First-principles data

rhombohedral Nb₂WMo₂ intermetallic in R3̄m, #166 / DFT (PBE) / near-Fermi-level density of states (DOS, window half-width ≈ 0.2 eV) 0.525 states/eV per atom
orthorhombic TiNiSi₂ (titanium nickel silicide) in Pmmn, #59 / DFT (PBEsol) / near-Fermi-level density of states (DOS, window half-width ≈ 0.2 eV) 0.342 states/eV per atom
orthorhombic TiPdSi₂ (titanium palladium silicide) in Pmn2₁, #31, (0 1 0) slab, 5.7 Å thick film / DFT (r2SCAN) (remark: doubtful) / near-Fermi-level density of states (DOS, window half-width ≈ 0.2 eV) 0.512 states/eV per atom
B2 ruthenium aluminide in Pm3̄m, #221, (1 1 0) slab, 10.5 Å thick film / DFT (PBEsol) / near-Fermi-level density of states (DOS, window half-width ≈ 0.2 eV) 0.931 states/eV per atom
orthorhombic NiAuSn₈ intermetallic in C222, #21, (0 1 0) slab, 5.7 Å thick film / DFT (r2SCAN) (remark: doubtful: the k-mesh, or the interpolation on it, may be too coarse) / near-Fermi-level density of states (DOS, window half-width ≈ 0.2 eV) 0.167 states/eV per atom
GaAl in Aem2, (100) surface, 4.6 Å film / r²SCAN+D3(BJ) / near-Fermi-level density of states (DOS, window half-width ≈ 0.2 eV) 0.460 states/eV per atom
orthorhombic barium monosilicide in Cmcm, #63, (1 0 0) slab, 5.0 Å thick film / r²SCAN+D3(BJ) / near-Fermi-level density of states (DOS, window half-width ≈ 0.2 eV) 1.106 states/eV per atom
fcc gold, (1 1 1) slab, 7.1 Å thick film / MS2 (remark: doubtful) / near-Fermi-level density of states (DOS, window half-width ≈ 0.2 eV) 0.312 states/eV per atom
hexagonal ordered Si₀.₅Sn₀.₅ in P6₃/mmc, #194 / DFT (PBE) / near-Fermi-level density of states (DOS, window half-width ≈ 0.2 eV) 0.502 states/eV per atom
hcp Pd in P63/mmc, (0001) surface, 11.4 Å film / DFT (r2SCAN) / near-Fermi-level density of states (DOS, window half-width ≈ 0.2 eV) 2.087 states/eV per atom
hexagonal germanium in P6₃/mmc, #194 / SCAN / near-Fermi-level density of states (DOS, window half-width ≈ 0.2 eV) 0.412 states/eV per atom / average Fermi velocity 13.31 10⁵ m/s
C54 TiSi2 in Fddd, (010) surface, 4.1 Å film / revPBE / near-Fermi-level density of states (DOS, window half-width ≈ 0.2 eV) 0.750 states/eV per atom
ordered Hf₀.₅Zr₀.₅Si, (001) thin film, ca. 12 Å thick, in the ordered crystal's own setting, outermost Zr sites occupied by Sc / DFT (PBE) / near-Fermi-level density of states (DOS, window half-width ≈ 0.2 eV) 0.596 states/eV per atom
Ti3MoN2 in Imm2 / DFT (LDA) / near-Fermi-level density of states (DOS, window half-width ≈ 0.2 eV) 0.662 states/eV per atom
monoclinic PdNiGeSi in P2₁, #4 / DFT (PBEsol) / near-Fermi-level density of states (DOS, window half-width ≈ 0.2 eV) 0.300 states/eV per atom
Ta₂NbSi₆ (tantalum niobium silicide), (001) thin film, approximately 13 Å in thickness, {0001}-oriented in the parent hexagonal frame, hafnium in place of the outermost tantalum / DFT (PBE) / near-Fermi-level density of states (DOS, window half-width ≈ 0.2 eV) 0.575 states/eV per atom
orthorhombic ordered NiGe₀.₅Si₀.₅ in Pmn2₁, #31, (1 0 0) slab, 10.2 Å thick film / AM05 / near-Fermi-level density of states (DOS, window half-width ≈ 0.2 eV) 0.393 states/eV per atom
orthorhombic VWSi₄ (vanadium tungsten silicide) in Cmmm, #65, (0 1 0) slab, 15.6 Å thick film / PBE+rVV10L / near-Fermi-level density of states (DOS, window half-width ≈ 0.2 eV) 0.535 states/eV per atom
monoclinic HfTaSSe₃ in Cm, #8, nanosheet, 1 monolayer / PBE+D3(BJ) / near-Fermi-level density of states (DOS, window half-width ≈ 0.2 eV) 0.342 states/eV per atom
orthorhombic ThPd intermetallic in Pnma, #62, (0 0 1) slab, 5.8 Å thick film / r²SCAN+SOC / near-Fermi-level density of states (DOS, window half-width ≈ 0.2 eV) 1.397 states/eV per atom
tetragonal CoNiSi₄ (cobalt nickel silicide) in P4/mmm, #123, (1 0 1) slab, 12.3 Å thick film / rVV10 / near-Fermi-level density of states (DOS, window half-width ≈ 0.2 eV) 0.257 states/eV per atom
rock-salt ZrC in Fm-3m / WC / near-Fermi-level density of states (DOS, window half-width ≈ 0.2 eV) 0.155 states/eV per atom / average Fermi velocity 5.571 10⁵ m/s
hcp Pt in P63/mmc, (11-20) surface, 8.3 Å film / PW91 / near-Fermi-level density of states (DOS, window half-width ≈ 0.2 eV) 2.145 states/eV per atom
HfTaC2 in P4/mmm / DFT (PBEsol) / near-Fermi-level density of states (DOS, window half-width ≈ 0.2 eV) 0.268 states/eV per atom / average Fermi velocity 8.021 10⁵ m/s / G_VRH 217.3 GPa / Young's modulus E in the Hill approximation 525.4 GPa / C11 575.5 GPa / C12 204.6 GPa [observed: HfTaC2 (alloy, Fm-3m): Young's modulus = 523.8 GPa]
monoclinic RuCoSi₂ (ruthenium cobalt silicide) in P2₁, #4 / DFT (LDA) / near-Fermi-level density of states (DOS, window half-width ≈ 0.2 eV) 0.788 states/eV per atom / highest spin moment of any atom 0.000 Bohr magnetons
rock-salt scandium phosphide / DFT (LDA) / near-Fermi-level density of states (DOS, window half-width ≈ 0.2 eV) 0.131 states/eV per atom
orthorhombic NbW intermetallic in Cmmm, #65, (1 0 0) slab, 11.2 Å thick film / DFT (PBE) / near-Fermi-level density of states (DOS, window half-width ≈ 0.2 eV) 1.177 states/eV per atom
tetragonal titanium diantimonide in I4/mcm, #140, (1 0 1) slab, 8.7 Å thick film / DFT (r2SCAN) / near-Fermi-level density of states (DOS, window half-width ≈ 0.2 eV) 0.591 states/eV per atom
monoclinic MoCrSi₂ (molybdenum chromium silicide) in P2₁, #4, (0 0 1) slab, 9.4 Å thick film / r²SCAN+rVV10 / near-Fermi-level density of states (DOS, window half-width ≈ 0.2 eV) 0.665 states/eV per atom
hexagonal niobium phosphide in P6̄m2, #187, (112̄0) slab, 8.2 Å thick film / DFT (PBEsol) / near-Fermi-level density of states (DOS, window half-width ≈ 0.2 eV) 0.510 states/eV per atom
hexagonal close-packed rhodium metal, (0001) slab, 4.4 Å thick film / DFT (PBE) / near-Fermi-level density of states (DOS, window half-width ≈ 0.2 eV) 2.010 states/eV per atom
orthorhombic HfW intermetallic in Cmmm, #65 / DFT (r2SCAN) / near-Fermi-level density of states (DOS, window half-width ≈ 0.2 eV) 1.125 states/eV per atom / average Fermi velocity 5.075 10⁵ m/s